[HSE06 hybrid DFT] C₂K₂Pd [P-3m1, No. 164]: calculated minimum direct band gap = 2.318 eV [measured: smallest direct gap = 2.55 eV (powder, diffuse reflectance)]
[HSE06 hybrid DFT] Cd3Hg2SeTe4 [R3m], -2.4% biaxial strain in the (10-10) plane, other dimensions held: calculated minimum direct band gap = 0.690 eV, energy difference ΔE with respect to the unstrained lattice = 12.32 meV/atom, mean in-plane normal stress in the tension-positive convention = -2.536 GPa